{"formula": "Cu2 P2 Zr1", "sg": "#164", "case": "uniaxially strained by +1.2% along [0001]", "xc": "PBEsol", "near-Fermi-level density of states (DOS, window half-width ≈ 0.2 eV) [states/eV per atom]": 0.150, "E_strain [meV atom⁻¹]": 1.211}
{"formula": "Ag1 In2", "sg": "#12", "xc": "PBE", "remark": "doubtful", "cell volume per atom [Å3/atom]": 23.5, "observed": "Ag1 In2 (I4/mcm): volume 22.17 Å³/atom (diffraction)"}
{"formula": "Al1 Mo1 Ti1", "sg": "#216", "xc": "EAM (force field)", "C11 [GPa]": 68.93, "C12 [GPa]": 71.71, "C44 [GPa]": -7.42}
{"formula": "Mg1 Se2 Sn1", "sg": "#166", "xc": "PBE+SOC", "theoretical band-gap energy [eV]": 0.29}
{"formula": "Na2 O4 Si1 Zn1", "sg": "#7", "case": "(001)-plane biaxial strain: -2.4%", "xc": "r2SCAN", "electron band mass [m₀]": 0.43}
{"formula": "O4 Si1 Sn1", "sg": "#5", "case": "uniaxially strained by +1% along [010]", "xc": "PBE", "distance from Sn to its farthest first-shell neighbor [Å]": 1.979, "average strain perpendicular to the loading direction [%]": -0.179}
{"formula": "Ga2SbAsSe3Te3", "case": "sheet", "xc": "PBEsol", "lattice parameter a [Å]": 4.040, "b [Å]": 6.872, "mean nearest-neighbour (NN) spacing [Å]": 2.543, "thickness between the outermost atoms [Å]": 7.009}
{"formula": "MgMo4Al", "sg": "C2/m", "xc": "PBEsol", "ΔHf [eV atom⁻¹]": 0.09}
{"formula": "H2PbO2", "sg": "Cm", "xc": "HSE06@PBE", "theoretical smallest direct gap [eV]": 3.592}
{"formula": "cubic perovskite SrSnO3", "xc": "rev-vdW-DF2", "lowest optical phonon frequency at Γ (imaginary shown as negative) [1/cm]": 53.55}
{"formula": "As1 Cu6 Sb3", "sg": "#166", "xc": "r2SCAN", "cell volume per atom [Å3/atom]": 19.9}
{"formula": "B6 Mo5", "sg": "#65", "case": "(010)-plane biaxial strain: +2%", "xc": "PBEsol", "distance from Mo to its farthest first-shell neighbor [Å]": 2.458, "lattice strain Δd/d0 of the (010) planes [%]": -1.464}
{"formula": "CaGa2As2", "sg": "R-3m", "case": "+2% uniaxial strain along [11-20]", "xc": "RPBE", "theoretical band-gap energy [eV]": 0.00}
{"formula": "C1 Si1 Ti2", "sg": "#187", "xc": "PBEsol", "cell volume per atom [Å3/atom]": 12.9}
{"formula": "Al3 Ni1 Ru1", "sg": "#107", "xc": "rSCAN", "near-Fermi-level density of states (DOS, window half-width ≈ 0.2 eV) [states/eV per atom]": 0.302}
{"formula": "Mo1 S2", "case": "sheet, +1% in-plane biaxial strain", "xc": "PET-OMat-S (machine-learned potential)", "E_strain [meV atom⁻¹]": 2.099, "avg. in-plane σ2D (tension > 0) [N/m]": 1.070}
{"formula": "Mo1 N5 Ti4", "sg": "#166", "case": "(0001)-plane biaxial strain: +2%", "xc": "PET-OMat-S (machine-learned potential)", "E_strain [meV atom⁻¹]": 9.178, "average in-plane stress (tensile positive) [GPa]": 7.543}
{"formula": "Ag1 Co1", "sg": "#221", "xc": "EAM (force field)", "remark": "without LO-TO splitting", "ω_max(Γ) [1/cm]": 211}
{"formula": "C7 Ge5", "sg": "#8", "case": "(010)-plane biaxial strain: -1.5%", "xc": "PBEsol", "near-Fermi-level density of states (DOS, window half-width ≈ 0.4 eV) [states/eV per atom]": 0.160, "E_strain [meV atom⁻¹]": 2.516, "average in-plane stress (tensile positive) [GPa]": -2.173}
{"formula": "Cd2 Se1 Te1", "sg": "#123", "case": "1.5 GPa", "xc": "r2SCAN", "lattice parameter a [Å]": 4.141, "unit-cell edge length c [Å]": 5.866, "ρ_calc [g/cm^3]": 7.123, "mean nearest-neighbour (NN) spacing [Å]": 2.928, "average distance from the Cd site to its 6 nearest neighbors [Å]": 2.930}
{"formula": "Rb4CaNi3F12", "sg": "R-3m", "xc": "PBE+U", "lattice parameter a [Å]": 6.108, "unit-cell edge length c [Å]": 30.25}
{"formula": "Br1 Cl1 Cs1 I1 Pb1", "sg": "#47", "case": "shear strain of +3% between the [010] and [100] directions", "xc": "PBEsol", "mean nearest-neighbour (NN) spacing [Å]": 3.142, "shortest Cl–neighbor distance in the first coordination shell [Å]": 2.802, "distance from Cl to its farthest first-shell neighbor [Å]": 2.802}
{"formula": "S2 W1", "case": "sheet", "xc": "PBEsol", "IP [eV]": 5.71}
{"formula": "Co1 Cr1 O6 Sr2", "sg": "#123", "xc": "PBEsol", "cell volume per atom [Å3/atom]": 10.8}